rock salt CaS | DFT-PBEsol (remark: without LO-TO splitting) | ω_max(Γ): 230 cm-1 [expt.: highest zone-centre phonon 229 cm⁻¹ (single crystal, infrared reflection)]
rock salt HfC, [001], [110] shear strain component = +3% | DFT-PBE (remark: without LO-TO splitting) | ω_max(Γ): 435 cm-1